Calculated properties

Calculations on a (11-20)-oriented surface of CdZn2SSe2 in P3m1 (10.1 Å slab) with PBEsol+D3 yield a theoretical direct gap Eg,dir of 1.942 eV. With GGA-PBEsol, we obtain for Sr2TiSnO6 in I4/m a theoretical direct gap Eg,dir of 3.058 eV. Calculations on a (11-20)-oriented surface of ordered PbS0.75Se0.25 in R-3m (10.7 Å slab) with HSE06 hybrid DFT yield a theoretical direct gap Eg,dir of 0.714 eV. Calculations on a (100)-oriented surface of ordered MgS0.8Te0.2 in I-4m2 (4.1 Å slab) with DFT-LDA yield a theoretical direct gap Eg,dir of 1.321 eV. With HSE06@PBE, we obtain for a sheet of ordered SnPtS1.5Se2.5 in Pm (1 monolayer) a theoretical direct gap Eg,dir of 2.169 eV. With GGA-PBEsol, we obtain for a (11-20)-oriented surface of Mg2ZnS3 in P-3m1 (9.1 Å slab) a theoretical direct gap Eg,dir of 0.983 eV. Calculations on Sb2SeTe2 in R3m with DFT-LDA yield a theoretical direct gap Eg,dir of 0.184 eV. Measurements on Sb2SeTe2 (R-3m) find a band gap of 0.34 eV (296 K, optical transmission). Calculations on a (110)-oriented surface of Si2CGe in Pmc21 (12.0 Å slab) with PBE+D3 yield a theoretical direct gap Eg,dir of 0.956 eV. Calculations on a (110) film of BN (~8 Å thick) with revPBE yield a theoretical direct gap Eg,dir of 3.069 eV. Calculations on a sheet of NbMoReS6 in Cm (1 monolayer) with PBE+D3(BJ) yield a theoretical direct gap Eg,dir of 1.322 eV. Calculations on AgBiPCl in R3m with HSE06@PBE yield a theoretical direct gap Eg,dir of 1.952 eV. With HSE06@PBE, we obtain for ordered Mg0.5Zn0.5O in P3m1 a theoretical direct gap Eg,dir of 3.417 eV. In experiments on Mg0.5Zn0.5O (alloy, P63mc), the band gap is 4.5 eV (film). With GGA-PBEsol, we obtain for a (110)-oriented surface of GaNbO4 in C2/m (7.2 Å slab) a theoretical direct gap Eg,dir of 3.618 eV. Calculations on the (11-20) surface of Cd2SSe in P3m1 (4.3 Å film) with HSE06@PBE yield a theoretical direct gap Eg,dir of 3.062 eV. With r²SCAN+D3(BJ), we obtain for a sheet of SnO in Pmn21 (1 monolayer) a theoretical direct gap Eg,dir of 3.188 eV. Experimentally, bulk SnO (P4/nmm) has a smallest direct gap of 2.27 eV. With GGA-PBEsol, we obtain for a (100) film of LaZnSbO (about 8 Å thick (on the ordered crystal's own axes), with P for the outermost Sb) a theoretical direct gap Eg,dir of 0.605 eV. With HSE06 hybrid DFT, we obtain for the (10-11) surface of hexagonal Na3Sb in P63/mmc (8.3 Å film) a theoretical direct gap Eg,dir of 0.822 eV. In experiments on Na3Sb (hexagonal, Na3As type, P63/mmc), the band gap is 1.1 eV (n-type). Calculations on rock-salt PbTe in Fm-3m with HSE03 yield a theoretical direct gap Eg,dir of 0.896 eV. Experiment gives PbTe (Fm-3m) a smallest direct gap of 0.32 eV (rocksalt, 300 K). With PBE0@PBE, we obtain for a (110)-oriented surface of ordered Ge0.5Si0.5O2 in C2221 (5.0 Å slab) a theoretical direct gap Eg,dir of 7.225 eV. With HSE06@PBE, we obtain for the (001) surface of Ir2SbAsS2 in P21 (17.7 Å film) a theoretical direct gap Eg,dir of 1.129 eV. Calculations on a (11-20)-oriented surface of GaAlO3 in R3c (9.8 Å slab) with PBEsol+D3(BJ) yield a theoretical direct gap Eg,dir of 2.288 eV. When GaAlO3 (alloy, R-3c) is measured, the band gap is 6.45 eV (film, XPS energy-loss onset). Calculations on the (010) surface of HfZrO4 in P21/m (5.4 Å film) with HSE06@PBE yield a theoretical direct gap Eg,dir of 5.572 eV. Calculations on ordered Mo0.25W0.75S2 in R3m with r²SCAN+D3(BJ) yield a theoretical direct gap Eg,dir of 1.858 eV. As measured, Mo0.25W0.75S2 (alloy, P63/mmc) has an optical gap of 1.9 eV (1 layer, reflectance contrast at room temperature). Calculations on a sheet of HfSn2Se6 in C2/m (1 monolayer) with HSE06@PBE yield a theoretical direct gap Eg,dir of 1.532 eV.